Calculated properties

When fcc copper (+0.8% uniaxial strain along [110]) is calculated with PBEsol, the V/N is 11.3 A^3/atom. As measured, unstrained Cu (Fm-3m) has a volume of 11.81 Å³/atom (diffraction).